First-principles data

Q: What does HSE give for LaSnBO5 (P31)?
A: The calculated band gap is 4.5 eV.

Task: estimate the DD-RSH-CAM with spin-orbit coupling result for defect chalcopyrite In₂CdTe₄.
Answer: calculated band gap 1.6 eV
Experimentally, it has a band gap of 1.15 eV (indirect).

Q: What does DD-r²SCANH with spin-orbit coupling give for orthorhombic NaLiTe (sodium lithium telluride) (Pnma, orthorhombic)?
A: The calculated band gap is 4.0 eV.

Task: estimate the HSE result for Cu2TcBr6 (R-3).
Answer: calculated band gap 1.7 eV

Q: What does HSE give for tetragonal AgCu₂NbSe₄ (silver copper niobium selenide) (P-42m, tetragonal)?
A: The calculated band gap is 2.1 eV.

Q: What does HSE give for monoclinic MgNaBO₃ (C2/c, monoclinic)?
A: The calculated band gap is 5.5 eV.

Q: What does GGA-PBEsol give for tetragonal ScVSi (scandium vanadium silicide) (P4/nmm, tetragonal)?
A: The calculated band gap is 0.0 eV.

Q: What does r²SCAN give for TmCuTe2 (R-3m) (remark: 4f levels left out)?
A: The calculated band gap is 1.3 eV.

Q: What does HSE give for orthorhombic InAsSe (Pbam, orthorhombic)?
A: The calculated band gap is 1.2 eV.

Task: estimate the HSE result for tetragonal Cd₃BeO₄ (cadmium beryllium oxide) (I-42m, tetragonal).
Answer: calculated band gap 1.7 eV

Q: What does r²SCAN+rVV10 give for cubic CsAu₃Te₃ (cesium gold telluride) (Pm-3n, cubic)?
A: The calculated band gap is 0.0 eV.

Q: What does HSE give for tetragonal In₂TeSe₂ (I4₁md, tetragonal)?
A: The calculated band gap is 2.2 eV.

Q: What does HSE give for orthorhombic Sc₃AlN₂ (scandium aluminum nitride) (Cmcm, orthorhombic)?
A: The calculated band gap is 0.0 eV.

Q: What does HSE give for rhombohedral CaCN₂ (R-3m, rhombohedral)?
A: The calculated band gap is 4.8 eV.

Task: estimate the HSE result for carlfriesite (CaTe₃O₈).
Answer: calculated band gap 3.6 eV

Q: What does HSE give for cubic Al₄AsP₃ (P-43m, cubic)?
A: The calculated band gap is 2.0 eV.

Q: What does DD-r²SCANH with spin-orbit coupling give for post-titanite CaGe₂O₅?
A: The calculated band gap is 6.3 eV.

Q: What does HSE give for orthorhombic ZrS₂O₈ (Pnma, orthorhombic)?
A: The calculated band gap is 5.5 eV.

Task: estimate the HSE result for Ca6ZrO8 (Fm-3m).
Answer: calculated band gap 5.8 eV

Task: estimate the an optimally tuned hybrid with spin-orbit coupling result for Li2CuSb (F-43m).
Answer: calculated band gap 0.7 eV

Q: What does HSE give for monoclinic Ge₂SeS (P2₁/m, monoclinic)?
A: The calculated band gap is 1.5 eV.
Experimentally, Ge2SeS (alloy, Pnma) has a band gap of 1.28 eV (optical absorption).

Task: estimate the HSE06 with spin-orbit coupling result for Cu2CdGeTeS3 (Cm).
Answer: calculated band gap 1.1 eV

Q: What does G0W0 with spin-orbit coupling give for rhombohedral Lu₃AlO₆ (lutetium aluminum oxide) (R-3, rhombohedral)?
A: The calculated band gap is 6.7 eV.

Task: estimate the r²SCAN+rVV10 result for tetragonal CaZrV₂O₈ (calcium zirconium vanadium oxide) (I-4m2, tetragonal).
Answer: calculated band gap 2.9 eV